Simulation summary

Q: What does r2SCAN give for cubic MgZrAuZn (F-43m)?
A: The density of states within about 0.2 eV of the Fermi level is 0.391 states/eV per atom and the mean Fermi velocity is 5.968 10⁵ m/s.

Q: What does PBEsol give for monoclinic RbCN?
A: The mean electron mass is 1.07 m_e.

Task: estimate the r2SCAN result for L12 FePd$_3$ (pressurized to 7.5 GPa).
Answer: volume 13.9 Å³/atom

Q: What does PET-MAD-S 1.6 (machine-learned potential) give for triclinic CuBiW$_2$O$_8$ (P1)?
A: The volume is 13.3 Å³/atom.
Experiment gives it a volume of 13.12 Å³/atom (diffraction).

Q: What does PBEsol give for orthorhombic Pb$_3$SnS$_4$ (Amm2)?
A: The lowest optical phonon at the zone centre (negative if imaginary) is 12.00 cm⁻¹.

Q: What does PET-OMAD-S (machine-learned potential) give for orthorhombic ScInN$_2$ (Pmmn) (remark: without LO-TO splitting)?
A: The top optical phonon is 564 cm-1.

Task: estimate the PBEsol result for cubic Mn$_3$Co (Pm-3m) (remark: doubtful).
Answer: bulk modulus 310 GPa

Q: What does PBEsol give for RhPdZn2 (P4/mmm)?
A: The phonon-limited resistivity at 300 K is 3.7 μΩ cm.

Task: estimate the HISS result for rhombohedral CaMnF$_6$ (R-3).
Answer: lowest optical phonon at the zone centre (negative if imaginary) 48.38 cm⁻¹

Q: What does HSE06 give for tetragonal MgAg$_2$SiSe$_4$ (I-42m)?
A: The energy of formation is -0.59 eV/atom.

Task: estimate the PET-OMat-S (machine-learned potential) result for monoclinic Hf$_4$Ga$_3$Si$_5$ (Cm).
Answer: volume 17.0 Å³/atom

Task: estimate the HSE06 result for trigonal IrPt$_2$ (P-3m1).
Answer: density of states within about 0.2 eV of the Fermi level 1.049 states/eV per atom and mean Fermi velocity 5.299 10⁵ m/s

Task: estimate the r2SCAN result for MgRhCu2 (I-4m2) (on the lattice of MgAgCu2).
Answer: resistivity from phonons at 300 K (in the basal plane) 14.65 μΩ cm, resistivity from phonons at 300 K (along c) 12.00 μΩ cm, electron-phonon coupling constant λ 0.285 and electrons' mean free path at 300 K 8.454 nm

Q: What does SCAN+rVV10 give for Cd2Mg2S3Se (R3m)?
A: The volume is 24.5 Å³/atom.

Task: estimate the PBEsol result for CsRbH4N2 (Pm).
Answer: mean electron mass 0.39 m_e

Task: estimate the HSE06 result for orthorhombic CaZr$_2$TeO$_8$ (Cmmm) (under biaxial strain of +1.5% in the (001) plane).
Answer: calculated smallest direct gap 4.255 eV, energy relative to the unstrained cell 5.735 meV/atom and mean in-plane stress, positive in tension 4.724 GPa